Simulation summary

Q: What does HSE06@PBE give for the (110) surface of zinc-blende AlAs (F-43m) (6.0 Å film)?
A: The calculated minimum direct band gap is 1.217 eV.
In the lab, bulk AlAs (F-43m) shows a smallest direct gap of 3.02 eV (at room temperature).

Q: What does PBEsol+D3 give for monoclinic ordered Ge0.5Si0.5O2 (P21/c, No. 14)?
A: The calculated minimum direct band gap is 2.449 eV.

Q: What does HSE06@PBE give for a two-dimensional structure of orthorhombic InBr (Cmcm, No. 63) (2-layer stack)?
A: The calculated minimum direct band gap is 2.165 eV.
In the lab, bulk InBr (Cmcm) shows a smallest direct gap of 2.33 eV (2 K, polarised reflection).

Task: estimate the PBEsol result for the (11-20) surface of wurtzite CdS (P63mc) (8.3 Å film).
Answer: calculated minimum direct band gap 1.838 eV
As measured, bulk CdS (hexagonal, P63mc) has a band gap of 2.42 eV.

Q: What does HSE06@PBE give for the (110) surface of ZrSnS4 (Imma) (5.1 Å film)?
A: The calculated minimum direct band gap is 1.914 eV.

Q: What does HSE06@PBE give for a sheet of CaCdCl4 (C2/m) (2 layers)?
A: The calculated minimum direct band gap is 5.337 eV.

Task: estimate the HSE06 result for a sheet of Sb2SeTe2 (R-3m) (1 layer).
Answer: calculated minimum direct band gap 1.174 eV
As measured, bulk Sb2SeTe2 (alloy, R-3m) has a band gap of 0.38 eV (4.2 K, infrared transmission).

Task: estimate the HSE06 result for monoclinic Hf2TiS6 (C2/m, No. 12).
Answer: calculated minimum direct band gap 1.397 eV

Q: What does HSE06@PBE give for the monoclinic ZnWO4 (001) surface (P2/c, No. 13) (film 10.0 angstroms in thickness)?
A: The calculated minimum direct band gap is 5.252 eV.

Q: What does PBEsol give for the (11-20) surface of Ge3Si (R3m) (6.0 Å film, hydrogen-capped)?
A: The calculated minimum direct band gap is 1.555 eV.

Q: What does PBE+D3 give for a two-dimensional structure of 4H-SnS2 (layer count 1)?
A: The calculated minimum direct band gap is 1.897 eV.
In experiments on bulk SnS2 (CdI2 type, P-3m1), the smallest direct gap is 2.88 eV (single crystal, forbidden direct transitions, optical absorption).

Task: estimate the PBE0@PBE result for a sheet of PbSe (Cmcm) (2 layers).
Answer: calculated minimum direct band gap 2.212 eV
As measured, bulk PbSe (rocksalt, Fm-3m) has a smallest direct gap of 0.29 eV (300 K).

Task: estimate the HSE06@PBE result for the trigonal Mg2PCl (11-20) surface (P3m1, No. 156) (film 5.9 angstroms in thickness).
Answer: calculated minimum direct band gap 1.886 eV

Q: What does PBE0@PBE give for the rhombohedral Al2O3 (11-20) surface (R-3, No. 148) (film 9.6 angstroms in thickness)?
A: The calculated minimum direct band gap is 6.233 eV.
In experiments on bulk Al2O3 (α, R-3c), the band gap is 8.8 eV (direct).

Q: What does RPBE give for the beta-BiAsO4 (001) surface (film 8.9 angstroms in thickness)?
A: The calculated minimum direct band gap is 2.692 eV.

Q: What does PBEsol give for the (100) surface of SnGeO4 (P-421m) (6.9 Å film)?
A: The calculated minimum direct band gap is 1.784 eV.

Task: estimate the HSE06@PBE result for the rhombohedral SrSnSe2 (11-20) surface (R-3m, No. 166) (film 4.4 angstroms in thickness).
Answer: calculated minimum direct band gap 2.686 eV

Q: What does PBE0@PBE give for cristobalite-type AlPO4 (I-4)?
A: The calculated minimum direct band gap is 8.236 eV.

Task: estimate the rVV10 result for the (001) surface of rock-salt CsCl (Fm-3m) (7.1 Å film).
Answer: calculated minimum direct band gap 4.399 eV
Experiment gives bulk CsCl (Pm-3m) a band gap of 8.3 eV.

Task: estimate the LDA result for monoclinic Sb6Se2Te7 (C2/m, No. 12) (remark: doubtful: the gap is so narrow that the bands may be crossed or inverted).
Answer: calculated minimum direct band gap 0.114 eV

Q: What does PBE0@PBE give for a two-dimensional structure of trigonal Pd3P2S8 (P-3m1, No. 164) (2-layer stack)?
A: The calculated minimum direct band gap is 3.619 eV.

Task: estimate the HSE06@PBE result for hexagonal La2SSe2 (P-6m2, No. 187).
Answer: calculated minimum direct band gap 2.424 eV

Q: What does HSE06@PBE give for the trigonal KAlMo2O8 (10-10) surface (P-3m1, No. 164) (film 9.7 angstroms in thickness)?
A: The calculated minimum direct band gap is 2.205 eV.

Q: What does RPBE give for the wurtzite BP (10-10) surface (P63mc, No. 186) (film 13.9 angstroms in thickness)?
A: The calculated minimum direct band gap is 1.574 eV.
As measured, BP (F-43m) has a smallest direct gap of 4.25 eV (film, photo- and electroreflectance).

Q: What does LDA give for ferroelectric LiTaO3 (R3c, No. 161)?
A: The calculated minimum direct band gap is 3.617 eV.
When it is measured, the smallest direct gap is 4.9 eV (298 K).

Q: What does RPBE give for rhombohedral ordered AlP0.5As0.5 (R3m, No. 160)?
A: The calculated minimum direct band gap is 2.318 eV.

Q: What does HSE06@PBE give for the (100) facet of stishovite (SiO2) (P42/mnm, No. 136) (film 4.2 angstroms in thickness)?
A: The calculated minimum direct band gap is 6.516 eV.
In experiments on bulk SiO2 (P42/mnm), the optical gap is 8.75 eV (single crystal, 290 K, optical absorption threshold).

Q: What does LDA give for a sheet of ZrNCl (R-3m) (3 layers)?
A: The calculated minimum direct band gap is 2.066 eV.
Experimentally, bulk ZrNCl (R-3m) has a smallest direct gap of 3.4 eV (at an unstated temperature, by optical absorption).

Task: estimate the HSE06@PBE result for the trigonal ordered Cd0.5Zn0.5O (11-20) surface (P3m1, No. 156) (film 6.9 angstroms in thickness).
Answer: calculated minimum direct band gap 2.217 eV

Q: What does r2SCAN give for the orthorhombic ordered AlP0.4As0.6 (100) surface (Imm2, No. 44) (film 7.9 angstroms in thickness)?
A: The calculated minimum direct band gap is 1.609 eV.

Task: estimate the HSE06@PBE result for the monoclinic Ga3AlAs2P2 (010) surface (Cm, No. 8) (film 5.9 angstroms in thickness).
Answer: calculated minimum direct band gap 1.189 eV

Task: estimate the PBE result for the (11-20) surface of Si2GeSn (P3m1) (8.2 Å film, hydrogen-capped).
Answer: calculated minimum direct band gap 1.707 eV